compound & space group & measured & functional & remark & net moment [μB per atom] \\
\hline
Ti$_{2}$H & Pn$\bar{3}$m, cubic & - & DFT (r2SCAN) & - & 0.0 \\
BaLaMn2O6 & P4/mmm & saturation moment per atom 0.6 μB (A-site ordered perovskite, tetragonal, in 5 T field, magnetization) & DFT (r2SCAN) & - & 0.7 \\
EuHgPb & P63mc & - & r2SCAN+rVV10 & the magnetic order is undecided & 0.0 \\
MnV5O6 & Pmmm & - & r2SCAN+U & - & 0.0 \\
Ca$_{2}$NiN$_{2}$ & I4/mmm, tetragonal & - & r2SCAN+rVV10 & - & 0.0 \\
HfTi$_{2}$Cr$_{3}$Ge$_{3}$ & Amm2, orthorhombic & - & DFT (r2SCAN) & - & 0.6 \\
GdWO4Cl & C2/m & - & r2SCAN+rVV10 & - & 0.0 \\
Ti2AgGa & I4/mmm & - & optB86b-vdW & - & 0.0 \\
CsAgPdCl6 & F-43m & - & DFT (r2SCAN) & - & 0.0 \\
Rh$_{2}$MnGe & I4/mmm, tetragonal & Rh2MnGe (Fm-3m): net moment 1.16 μB/atom & DFT (r2SCAN) & - & 1.2 \\
Ag3Co2F7 & Imm2 & - & r2SCAN+U & - & 0.0 \\
CsLuBiF7 & Imma & - & DFT (r2SCAN) & - & 0.0 \\
inverse spinel NiMn$_{2}$O$_{4}$ & Imma, orthorhombic & NiMn2O4 (phase not stated): saturation moment per atom 0.05 μB (4.2 K, cation distribution parameter y = 0.74) & r2SCAN+U & - & 0.9 \\
Li & P6/mmm, hexagonal & - & DFT (PBE) & - & 0.0 \\
Si & P2/m, monoclinic & - & DFT (PBEsol) & - & 0.0 \\
YbPdAs & P6$_{3}$/mmc, hexagonal & - & DFT (PBE) & - & 0.1 \\
Mn$_{2}$VF$_{6}$ & P4$_{2}$/mnm, tetragonal & - & r2SCAN+U & - & 0.0 \\
CdAlBO$_{4}$ & I$\bar{4}$, tetragonal & - & DFT (r2SCAN) & - & 0.0 \\
KV2O4 & C2/m & - & DFT (PBE) & - & 0.4 \\
SrP2O3N2 & Cm & - & DFT (PBE) & - & 0.0 \\
trirutile Cr$_{2}$TeO$_{6}$ & - & - & DFT (r2SCAN) & - & 0.0 \\
Ti$_{3}$Fe$_{17}$ & I4/mcm, tetragonal & - & DFT (r2SCAN) & - & 2.2 \\
CuInF$_{6}$ & R$\bar{3}$, rhombohedral & - & DFT (r2SCAN) & - & 0.0 \\
Rb2LiAlF6 & P-3m1 & - & r2SCAN0 & - & 0.0 \\